With r2SCAN, we obtain for gallium indium oxide (GaInO₃) [No. 161] a calculated smallest direct gap of 2.454 eV. As measured, GaInO3 (β-Ga2O3 type, C2/m) has a band gap of 3.3 eV (approximate).
Calculations on a two-dimensional crystal of Cd₂AsPSe₆ [No. 146] (1 layer) with HSE06@PBE yield a calculated smallest direct gap of 1.980 eV.
Calculations on Li₄PH [No. 88] with r2SCAN yield a calculated smallest direct gap of 2.023 eV.
Calculations on B1 LiBr (001) (8.3 Å film) with r2SCAN yield a calculated smallest direct gap of 5.771 eV. When bulk LiBr (NaCl structure, Fm-3m) is measured, the band gap is 7.6 eV.
Calculations on a two-dimensional crystal of ordered MoS₀.₅Se₁.₅ [No. 31] (1 layer) with r²SCAN+D3(BJ) yield a calculated smallest direct gap of 1.618 eV.
Calculations on a sheet of InGaSe2 [P63mc] (2 layers) with HSEsol yield a calculated smallest direct gap of 1.844 eV.
With HSE06@PBE, we obtain for ordered In₀.₅Ga₀.₅N (112̄0) [No. 156] (5.0 Å film) a calculated smallest direct gap of 1.618 eV. Measurements on In0.5Ga0.5N (alloy, wurtzite, P63mc) find a band gap of 1.75 eV (film, 295 K, optical absorption).
With PBEsol, we obtain for the (010) surface of calcium magnesium fluoride (CaMgF₄) [No. 65] (3.6 Å film) a calculated smallest direct gap of 3.911 eV.
With PBEsol, we obtain for the (10-10) surface of CsRbCl2 [P-3m1] (4.0 Å film) a calculated smallest direct gap of 4.565 eV.
With PBE0@PBE, we obtain for In₃Se₂S [No. 8] a calculated smallest direct gap of 1.650 eV.
Calculations on the (100) surface of lithium beryllium arsenide (LiBeAs) [No. 129] (9.4 Å film) with HSE06@PBE yield a calculated smallest direct gap of 2.041 eV.
Calculations on the (010) surface of SnPbSTe [Cm] (4.4 Å film) with HSE06 yield a calculated smallest direct gap of 1.957 eV.
With PBEsol+D3(BJ), we obtain for a two-dimensional crystal of 2H-SnS₂ [No. 164] (1 layer) a calculated smallest direct gap of 1.766 eV. Experimentally, bulk SnS2 (CdI2 type (C6), P-3m1) has a smallest direct gap of 2.88 eV (direct transition, optical absorption).
Calculations on a sheet of SbPO4 [P21/m] (1 layer) with PBEsol+D3(BJ) yield a calculated smallest direct gap of 4.307 eV.
With PBE0@PBE, we obtain for a two-dimensional crystal of ordered In₀.₅Ga₀.₅S₀.₅Se₀.₅ [No. 160] (2 layers) a calculated smallest direct gap of 2.694 eV.
Calculations on a two-dimensional crystal of Sn₃SSe₅ [No. 8] (4 layers) with HSE06 yield a calculated smallest direct gap of 1.392 eV. Measurements on bulk Sn3SSe5 (alloy, P-3m1) find an optical gap of 1.41 eV (300 K, piezoreflectance).
With HSE06@PBE, we obtain for Hf3Zr2S10 [C2/m] a calculated smallest direct gap of 2.017 eV.
Calculations on the (010) surface of tin hafnium sulfide (SnHfS₃) [No. 62] (5.5 Å film) with LDA yield a calculated smallest direct gap of 1.480 eV.
With HSE06@PBE, we obtain for a sheet of W2S3Se [Cm] (3 layers) a calculated smallest direct gap of 1.428 eV.
With HSEsol, we obtain for CsKPtCl₃Br₃ (112̄0) [No. 160] (7.5 Å film) a calculated smallest direct gap of 3.017 eV.
With PBE0@PBE, we obtain for yttrium fluoride (YF₃) [No. 164] a calculated smallest direct gap of 10.91 eV.
With PBEsol+D3(BJ), we obtain for a sheet of As4S3Se3 [Cm] (2 layers) a calculated smallest direct gap of 0.805 eV.
Calculations on cubic CsI (110) (16.5 Å film) with HSE06@PBE yield a calculated smallest direct gap of 4.236 eV. Measurements on bulk CsI (Pm-3m) find a band gap of 6.2 eV.
Calculations on the (010) surface of CaZnF4 [Cmmm] (7.1 Å film) with PBE0@PBE yield a calculated smallest direct gap of 8.104 eV.
With HSE06, we obtain for 3R-MoS₂ a calculated smallest direct gap of 2.263 eV.
Calculations on ordered CdSe₀.₅Te₀.₅ (112̄0) [No. 156] (4.4 Å film) with HSE06@PBE yield a calculated smallest direct gap of 2.915 eV.
With PBE, we obtain for ordered Hf₀.₅Zr₀.₅O₂ (100) [No. 59] (7.2 Å film) a calculated smallest direct gap of 3.674 eV.
With PBE+D3(BJ), we obtain for MgSbSe₃ [No. 148] a calculated smallest direct gap of 1.086 eV.
Calculations on the (110) surface of zinc selenide (ZnSe) (17.9 Å film) with HSEsol yield a calculated smallest direct gap of 2.632 eV. As measured, bulk ZnSe (cubic, F-43m) has a band gap of 2.67 eV (300 K).
Calculations on InAl₂As₂Sb (010) [No. 44] (8.5 Å film) with HSE06@PBE yield a calculated smallest direct gap of 1.492 eV.
With PBEsol, we obtain for the (001) surface of MgO [Fm-3m] (8.3 Å film) a calculated smallest direct gap of 3.845 eV. In the lab, bulk MgO (Fm-3m) shows a band gap of 7.7 eV (approximate).
Calculations on a two-dimensional crystal of BAs [No. 194] (2 layers) with HSE06 yield a calculated smallest direct gap of 0.702 eV. When bulk BAs (F-43m) is measured, the smallest direct gap is 4.12 eV (298 K, ellipsometry).